r²SCAN+D4 predicts that K2Mn(SO4)2·2H2O in P-1 (remark: in its own antiferromagnetic order) has a magnetic moment per atom of 0.0 Bohr magnetons per atom. vdW-DF3-opt2 gives cubic RbBH₄ in F4̄3m a modulus of elasticity in shear (isotropic) of 8.99 GPa, an isotropic Young's modulus of 22.6 GPa, a Poisson's ratio of a randomly oriented polycrystal of 0.260, an elastic tensor component C11 of 40.0 GPa, an elastic tensor component C12 of 3.6 GPa and an elastic tensor component C13 of 3.6 GPa. optB86b-vdW gives La₃CuGeSe₇ in P6₃ a mean atomic volume of 25 Å³/atom. Experiment gives it a volume of 25.46 Å³/atom (diffraction). SCAN predicts that Tl₂Hg₃Te₄ in C2/c has a mean atomic volume of 33 Å³/atom. In the lab, it shows a volume of 31.42 Å³/atom (293 K, diffraction). HLE17 predicts that LBO (LiB3O5) in Pna21 (on the r2SCAN structure) has a calculated E_gap of 7.8 eV. As measured, it has an optical gap of 8.0 eV (single crystal, absorption edge at 155 nm). LAK predicts that Ruddlesden–Popper Sr₃Ti₂O₇ has a mean atomic volume of 13 Å³/atom. Experiment gives it a volume of 12.92 Å³/atom (diffraction). PBE predicts that B2 ScCu has a mean atomic volume of 17 Å³/atom. When it is measured, the volume is 17.26 Å³/atom (diffraction). vdW-DF3-opt2 predicts that antifluorite Be₂B has a mean atomic volume of 8 Å³/atom. Experiment gives it a volume of 8.49 Å³/atom (diffraction). MS2 gives lacunar spinel GaNb₄S₈ a mean atomic volume of 19 Å³/atom. As measured, it has a volume of 19.15 Å³/atom (50 K, diffraction). PBE0 predicts that orthorhombic LaRhO₃ (on the r2SCAN structure) has a calculated direct band gap of 2.90 eV. When it is measured, the band gap is 1.6 eV. B3LYP predicts that rutile SnO₂ in P4₂/mnm (remark: without LO-TO splitting) has a highest Γ-point phonon frequency of 748 1/cm. As measured, SnO2 (P42/mnm) has a highest zone-centre phonon of 776 cm⁻¹ (rutile, B2g Raman). r²SCAN gives EuCdGeS4 in Ama2 a spin moment of europium of 6.78 μB. MS2 gives LuNiSi₃ in Cmmm a longitudinal sound speed c_l of 6.15 km s⁻¹, a transverse sound velocity of 3.64 km s⁻¹ and a Debye temperature θ_D of 480 K. PBE+D3 gives MgCr2O4 in Fd-3m (remark: in its own antiferromagnetic order) a magnetic moment per atom of 0.0 Bohr magnetons per atom. PBE+D3 gives xenotime TbPO₄ (remark: the highest polar mode's) an ω_TO(Γ) of 1024 1/cm. revPBE gives SrIn2As2 in P63/mmc a mean atomic volume of 30 Å³/atom.